crystal & symmetry & case & method & remark & result & measured \\
\hline
HfCl4 & P2/c & - & PBE0 & - & theoretical bandgap 5.98 eV & - \\
Mo2W & #164 & (10-10) slab, 7.6 Å thick film & PBE & - & electron work function 4.13 eV & - \\
AgTh2 & #140 & - & PET-MAD-S 1.6 (machine-learned potential) & - & heat of formation -0.19 eV/atom & - \\
B6TiW2 & #166 & neutral W-on-Ti antisite, 36-atom supercell, elemental reference states & r2SCAN+SOC & doubtful: it includes the strain energy of another functional's geometry & ΔE_f 3.76 eV & - \\
AlRu2Ta & #123 & (110) slab, 4.4 Å thick film & PBEsol & - & γ_surf 2.62 J/m² & - \\
HfZrN2I2 & R3m & sheet, 2 layers & HSEsol & doubtful & ionisation energy 5.51 eV & - \\
w-boron nitride & #186 & (10-10) slab, 13.2 Å thick film & PBEsol & - & electron affinity 2.72 eV & BN (cubic, F-43m): electron affinity -0.3 eV \\
LiNaNbO6Ta & #146 & - & LDA & doubtful: it includes the strain energy of another functional's geometry & mixing enthalpy with respect to R3 NaLiNb2O6 and R3 NaLiTa2O6 0.512 meV atom⁻¹ & - \\
zinc-blende GaSb & F-43m & (110) surface, 17.1 Å film & r2SCAN & - & ionisation energy 4.67 eV & ionisation energy 4.91 eV ((110) face) \\
PdPtS2 & #98 & - & vdW-DF2 & - & G_H 22.06 GPa; isotropic Young's modulus in the Voigt–Reuss–Hill (VRH) scheme 60.89 GPa; maximum zone-centre vibrational frequency of the computational cell 382.9 cm⁻¹; Voigt-Reuss-Hill Poisson ratio ν_VRH 0.380 & - \\
In2GaAl2As5 & R3m & (11-20) surface, 6.2 Å film & PBEsol & - & electron affinity 4.83 eV & - \\
GeS2Sn & - & two-dimensional structure & revPBE & - & ΔE_mix vs. isostructural 2D GeS and 2D SnS 1.737 meV atom⁻¹ & - \\